Calculated properties

1. rhombohedral HfTe [R-3m]: r2SCAN+rVV10 magnetic moment per atom 0.0 μ_B/atom
2. rhombohedral SiPF7 [R3m], (01-11) slab: r2SCAN+rVV10 surface formation energy 0.1 J m⁻²
3. wurtzite CdS [P63mc]: r2SCAN+rVV10 crystallographic density Dx 4.79 g/cc, formation energy with respect to competing phases -395 meV/atom, cohesive energy per atom 2.99 eV atom⁻¹; vs expt.: density 4.82 g/cm³ (hexagonal, 298 K), cohesive energy 538 kJ/mol (heats of formation)
4. tetragonal NdBiOS2 [P4/nmm]: HSE06+D3 (remark: 4f levels left out) theoretical minimum direct energy gap 1.11 eV
5. orthorhombic CsDySb2Se5 [Pnma]: hybrid DFT (HSE06) (remark: 4f levels left out) theoretical E_gap 1.4 eV
6. trigonal NaGa3SnP4 [P3m1], (01-13) slab: DFT (r2SCAN) (remark: may be polar) surface formation energy 0.9 J m⁻²
7. triclinic KSb2Se4 [P-1]: phonons at Γ and the response to a field (r2SCAN+rVV10) εs (AMSET input) 22.9, ħω_po 18 meV
8. cubic MnFeSi2 [Fm-3m]: DFT (r2SCAN) E_f -0.2 eV atom⁻¹
9. rhombohedral Zr2Ru3SiTe [R3m]: DFT (r2SCAN) theoretical minimum direct energy gap 0.67 eV
10. orthorhombic MgNiMnF6 [Pmn21]: r2SCAN+U (remark: the magnetic order is undecided) magnetic moment per atom 0.3 μ_B/atom
11. tetragonal BaSi2 [I41/amd]: DFT (r2SCAN) E_f -0.4 eV atom⁻¹; vs expt.: BaSi2 (Pnma): formation enthalpy -140 kJ/mol, or -0.484 eV/atom (powder, Knudsen effusion vapour pressures)
12. rhombohedral CsTe2O6 [R-3m]: DFT (r2SCAN) magnetic moment per atom 0.0 μ_B/atom
13. orthorhombic CaSc4O6 [Cmcm]: DFT (r2SCAN) lowest principal plasma energy 0.85 eV, intermediate-to-maximum principal plasma frequency ratio 0.86, flat-surface solar absorptance 48 %, visible light transmittance of a film 10 nm thick 89 %, plasmonic quality factor −ε1/ε2 at 633 nm 1.75, reflectance at 633 nm 72 %
14. trigonal Ga4Al2Sb5As [P3m1], (11-20) slab: r2SCAN+rVV10 surface formation energy 0.6 J m⁻²
15. orthorhombic Ca5SnGeTe3 [Amm2]: DFT (r2SCAN) ρλ product 108.0 10⁻¹⁶ Ω m², ρλ along the best axis 82.6 10⁻¹⁶ Ω m², highest ρλ among the transport axes 160.1 10⁻¹⁶ Ω m², net transport spin polarization along the majority-spin direction 0.00 %
16. rhombohedral La4Hf3O12 [R-3], (10-17) slab: DFT (r2SCAN) surface formation energy 1.3 J m⁻²
17. LiAgTe [F-43m]: r2SCAN+rVV10 bulk modulus K 43 GPa
18. LaCuO2 [P63/mmc]: DFT (r2SCAN) orientationally averaged coefficient of linear thermal expansion αL at 300 K from fully quasiharmonic r²SCAN calculations 3.6 ×10⁻⁶ K⁻¹, r²SCAN fraction of the positive part of CTE(300 K) compensated by modes with γi < 0 44 %
19. monoclinic NaBiCl4 [P2/c]: an optimally tuned hybrid with spin-orbit coupling theoretical E_gap 4.6 eV
20. tetragonal RuAl3 [I4/mmm]: r2SCAN, with independent particles Im(ñ) of the film at 193 nm 2.75, film n at 193 nm 1.84, layer thickness d (OD = 3, λ = 193 nm) 38 nm
21. orthorhombic Y2GaP [Cmcm]: DFT (r2SCAN) r2SCAN λ⟨ω²⟩ with spin-orbit correction where applied 105 meV², ω_log (r2SCAN, with any SOC correction) 16.0 meV
22. RuMo2Te4 [P-1]: hybrid DFT (HSE06) theoretical minimum direct energy gap 0.44 eV
23. cubic La12Rh6Bi [Im-3]: DFT (r2SCAN) mean imaginary relative permittivity ε″ due to interband transitions in the 800–2500 nm range 40.6, volume-normalized absorption cross-section of a small spherical particle in water, averaged over λ = 700–1350 nm 4.6 μm² per μm³, volume-normalized absorption cross-section of a small spherical particle in water, averaged over λ = 400–700 nm 16.5 μm² per μm³
24. Y3ONS2 [C2/m]: hybrid DFT (HSE06) E_f -2.6 eV atom⁻¹
25. V2C [Pbcn]: DFT (r2SCAN) magnetic moment per atom 0.0 μ_B/atom
26. orthorhombic Tl2Si2O5 [Pbcn]: DFT (r2SCAN) magnetic moment per atom 0.0 μ_B/atom
27. rhombohedral TlTbTe2 [R-3m]: hybrid DFT (HSE06) (remark: 4f levels left out) theoretical E_gap 1.0 eV
28. monoclinic TiNbTe4 [P2/c], (100) slab: r2SCAN+D4 WF 4.9 eV
29. trigonal Cu3Se4 [P-3m1]: r2SCAN+rVV10 intermediate-to-maximum principal plasma frequency ratio 0.94, flat-surface solar absorptance 45 %, visible light transmittance of a film 10 nm thick 42 %, plasmonic quality factor −ε1/ε2 at 633 nm 0.40, reflectance at 633 nm 47 %, difference in %R between polarizations (λ = 633 nm) 30 points
30. monoclinic CuGeSiP3 [Cm]: hybrid DFT (HSE06) κL along a at 300 K (HSE06, BTE) 23.64 W/(m·K), b-axis lattice thermal conductivity at 300 K (HSE06, phonon BTE) 33.13 W/(m·K), c-axis lattice thermal conductivity at 300 K from the Boltzmann transport equation with HSE06 20.72 W/(m·K), thermal-conductivity-weighted median phonon mean free path at 300 K from HSE06 BTE calculations 382.2 nm, Tr(κL)/3 of the isotope-pure crystal at 300 K from the phonon Boltzmann equation with HSE06 26.72 W/(m·K), τ_4ph⁻¹/τ_tot⁻¹ for heat-carrying phonons at T = 300 K (HSE06, Boltzmann equation) 7.0 %
31. LaBiO3 [R3c], temperature: 300: Boltzmann equation in PET-MAD, on a structure that the potential relaxed and DFT didn't relative coherence contribution to the lattice thermal conductivity at 300 K (BTE, machine-learned potential) 34.11 %, four-phonon scattering fraction for heat-carrying phonons at 300 K (BTE, MLIP) 14.5 %, phonon mean free path at 50% cumulative lattice thermal conductivity at 300 K (BTE, machine-learning potential) 4.0 nm, phonon thermal conductivity along a at 300 K from the BTE with MLIP force constants 1.94 W/(m·K), MLIP-based phonon thermal conductivity in the b direction at 300 K from Boltzmann transport theory 1.94 W/(m·K), lattice contribution to the c-axis thermal conductivity at 300 K from Boltzmann transport theory with a machine learning potential (MLP) 1.54 W/(m·K)
32. monoclinic SnGe2Te3 [Cm]: strained cells' levels (r2SCAN, without spin-orbit coupling) electron DP constant 3.5 eV